Computed values

Formula & Symmetry & Case & Functional & Remark & Result & experiment \\
\hline
Fe3Ir4In & Pmmm, no. 47 & - & r²SCAN & - & computed band gap 0.0 eV & - \\
Co11CuO16 & P2/m & - & PBE+U & - & volume 10 Å³ per atom & - \\
Mg3ZnO4 & Pm-3m, no. 221 & [001]–[110] shear strain: +1.2% & GW (G0W0@PBE) & - & computed band gap 4.2 eV & - \\
AsSbSTe2 & - & sheet, +1.5% biaxial strain in its plane & PBE+D3(BJ) & doubtful: the k-points may have missed a band edge, or a crossing of bands & computed smallest direct gap 0.975 eV & - \\
boron nitride & - & 2D sheet & GGA-PBE & - & computed band gap 4.7 eV & - \\
Fe3Sn & P63/mmc & - & optB86b-vdW & - & density of states within about 0.2 eV of the Fermi level 0.645 states/eV per atom; spin polarisation near the Fermi level -13.13 %; largest spin moment on one atom 2.193 μB & ordered moment = 2.27 μB (single crystal, for Fe, 2 K, SQUID saturation magnetisation per Fe) \\
Pb2TeSe5 & C2/c, no. 15 & - & GGA-PBEsol & - & density 6.922 g/cm³; mean distance to the nearest neighbour 2.713 Å; lattice constant a 15.44 Å; lattice constant b 7.141 Å; lattice constant c 10.12 Å; β of the conventional cell 126.3 ° & - \\
1T-titanium diselenide & P-3m1, no. 164 & (0001) plane strained biaxially by +1.6%, remaining dimensions unchanged & DFT-LDA & - & density of states within about 0.2 eV of the Fermi level 0.315 states/eV per atom; mean Fermi velocity 3.595 10⁵ m/s; energy relative to the unstrained cell 5.001 meV/atom; mean in-plane stress, positive in tension 2.398 GPa & - \\
sulfur & P3121, no. 152 & - & PBE+D3 & - & volume 27 Å³ per atom & S (Fddd): volume = 25.78 Å³/atom (diffraction) \\
GaRu3C & Pm-3m, no. 221 & with the lattice vectors of ZrRu3C & GGA-PBE & - & bulk modulus 198 GPa & - \\
NiSi2 & Fm-3m & +2% biaxial strain in the (001) plane & BLYP & - & volume 14 Å³ per atom & unstrained NiSi2 (Fm-3m): volume = 13.17 Å³/atom (diffraction) \\
CoAl3 & P4/mmm, no. 123 & ε_biax = +1.6% in the (001) plane & PET-OMat-S (machine-learned potential) & - & energy relative to the unstrained cell 6.566 meV/atom; mean in-plane stress, positive in tension 3.970 GPa & - \\